Q: What does PET-OMAD-S (machine-learned potential) give for Ge3Se4 (C2/m)?
A: The volume is 22.3 A^3/atom.

Q: What does r2SCAN meta-GGA give for As4SSe5 (C2/m)?
A: The volume is 24.3 A^3/atom.

Task: estimate the GGA-PBEsol result for MoPtAu (Cmmm).
Answer: volume 15.6 A^3/atom

Q: What does rev-vdW-DF2 give for In5GaSe6 (Cm) (+1% biaxial strain in the (001) plane)?
A: The volume is 29.4 A^3/atom.

Q: What does r2SCAN meta-GGA give for ZrTaNi2Ge4 (P4mm)?
A: The volume is 15.4 A^3/atom.

Q: What does PET-MAD-S 1.6 (machine-learned potential) give for In3AlSb4 (P2/m)?
A: The volume is 26.9 A^3/atom.

Q: What does r2SCAN+SOC give for V2PdAg (P4/mmm)?
A: The volume is 14.4 A^3/atom.

Task: estimate the r2SCAN meta-GGA result for UPtGe (P-62m) (remark: doubtful).
Answer: volume 20.3 A^3/atom
In experiments on UPtGe (Imm2), the volume is 19.49 Å³/atom (diffraction).

Q: What does GGA-PBEsol give for BaCa2CuSi2O8 (P-3m1)?
A: The volume is 12.3 A^3/atom.

Task: estimate the PET-OMat-S (machine-learned potential) result for Au3NiSn3 (R-3).
Answer: volume 20.7 A^3/atom

Q: What does GGA-PBEsol give for Ga2In2P3As (I-4m2)?
A: The volume is 23.4 A^3/atom.

Task: estimate the BLYP result for ZrRhAgSn (F-43m).
Answer: volume 19.5 A^3/atom

Q: What does GGA-PBEsol give for TiRuRhTl (F-43m)?
A: The volume is 15.6 A^3/atom.

Task: estimate the MS0 result for MgSc2ZrO6 (R3).
Answer: volume 11.8 A^3/atom

Q: What does GGA-PBEsol give for TlIBr6 (R-3m)?
A: The volume is 37.3 A^3/atom.

Task: estimate the GGA-PBEsol result for Cr2VNb2N5 (P-1) (P-1 order) (remark: doubtful).
Answer: volume 9.3 A^3/atom

Q: What does WC give for K5AgO2Se (P4/mmm)?
A: The volume is 27.5 A^3/atom.

Q: What does r2SCAN meta-GGA give for Ca2Ir2Al (Immm) (-0.75% uniaxial strain along [001])?
A: The volume is 20.4 A^3/atom.

Q: What does HSE06 hybrid DFT give for antimony(III) fluoride (P6_3/mmc)?
A: The volume is 12.2 A^3/atom.
Experimentally, SbF3 (Ama2) has a volume of 16.76 Å³/atom (diffraction).

Task: estimate the PET-MAD-S 1.6+D3(BJ) (machine-learned potential) result for C2F4 (P21/c) (at 2 GPa).
Answer: volume 10.7 A^3/atom

Task: estimate the PET-MAD-S 1.6 (machine-learned potential) result for MgSn2CdTe4 (P2/m).
Answer: volume 29.9 A^3/atom

Q: What does HSE06+D3 give for germanium(IV) sulfide (P4_2/nmc) (at 3 GPa)?
A: The volume is 20.6 A^3/atom.
When GeS2 (I-42d) at ambient pressure is measured, the volume is 22.88 Å³/atom (diffraction).

Q: What does r2SCAN meta-GGA give for PbZnTe2 (C2/m)?
A: The volume is 32.2 A^3/atom.

Q: What does GGA-PBEsol give for In2AlSe4 (P-42_1m)?
A: The volume is 27.7 A^3/atom.

Task: estimate the GGA-PBEsol result for Pd6Ga (R-3).
Answer: volume 14.6 A^3/atom

Task: estimate the r2SCAN+D3(BJ) result for BiInSe3 (R3m).
Answer: volume 27.2 A^3/atom

Task: estimate the SevenNet-0 (machine-learned potential) result for calcite-type FeBO3 (R-3c) (+2% uniaxial strain along [0001]).
Answer: volume 9.4 A^3/atom
Experiment gives unstrained FeBO3 (R-3c) a volume of 8.95 Å³/atom (diffraction).

Task: estimate the r2SCAN meta-GGA result for In2Al3As4P (I-4m2).
Answer: volume 24.4 A^3/atom

Q: What does GGA-PBEsol give for PbGe3Te4 (R3m) (at 2 GPa)?
A: The volume is 27.4 A^3/atom.

Task: estimate the HSE06 hybrid DFT result for Nb3Ru4Zn (R-3m).
Answer: volume 14.9 A^3/atom

Task: estimate the r2SCAN meta-GGA result for Y2Pt2Ga3 (C2/m).
Answer: volume 18.9 A^3/atom

Task: estimate the SevenNet-l3i5 (machine-learned potential) result for RbCu4Bi3 (P4/mmm).
Answer: volume 24.6 A^3/atom